The (10-2) surface plane of monoclinic magnesium iron arsenide (MgFe₂As₂) (No. 13) was studied in r2SCAN meta-GGA, where its work function Φ equals 4.35 eV. Within r2SCAN+rVV10, monoclinic Te₅S (No. 5) is found to have an atomic volume of 32.6 A^3/atom. Within G0W0 with spin-orbit coupling, ZnInAlO4 (Cmcm) is found to have a calculated energy band gap of 4.04 eV. orthorhombic neodymium titanium tantalum oxide (NdTiTaO₆) (No. 33) was studied in r2SCANh (remark: without LO-TO splitting), where its maximum zone-center phonon frequency (no LO-TO splitting) equals 871 cm^-1. Within r2SCAN+rVV10, orthorhombic sodium cadmium phosphide (Na₄CdP₂) (No. 24) is found to have an atomic volume of 21.2 A^3/atom. Within GGA-PBEsol, orthorhombic scandium gallium oxide (ScGaO₃) (No. 33) is found to have a highest longitudinal piezoelectric stress constant of 0.43 C/m2, a maximum longitudinal piezoelectric coefficient d33 of 2.2 pC/N, a maximum piezoelectric voltage constant g33 of 15.2 mV m/N, a maximum shear piezoelectric coefficient of 4.5 pC/N, a hydrostatic piezoelectric coefficient dh of 1.9 pC/N and a maximum thickness-mode coupling k_t² for longitudinal bulk acoustic waves of 0.5 %. The (111) surface plane of monoclinic intermetallic Co₅In₁₁ (No. 10) was studied in r2SCAN meta-GGA, where its surface energy γ equals 0.78 J/m2. gamma-TaON was studied in r2SCAN, Reuss's bound at 300 K, where its r2SCAN Reuss-averaged bulk modulus at room temperature equals 235.3 GPa. hexagonal Sc₇B₁₀S₂ (No. 187) was studied in r2SCAN meta-GGA, where its atomic volume equals 11.5 A^3/atom. The (001) surface plane of orthorhombic Cs₂Te₂S (No. 62) was studied in r2SCAN+rVV10, where its surface energy γ equals 0.26 J/m2. hexagonal tin antimonide (SnSb) (No. 194) was studied in r2SCAN+rVV10, where its atomic volume equals 35.1 A^3/atom. Measurements on SnSb (Fm-3m) find a volume of 28.79 Å³/atom (diffraction). The (0001) surface plane of rhombohedral zirconium nitride (Zr₃N₂) (No. 166) was studied in GGA-PBEsol, where its surface energy γ equals 2.16 J/m2.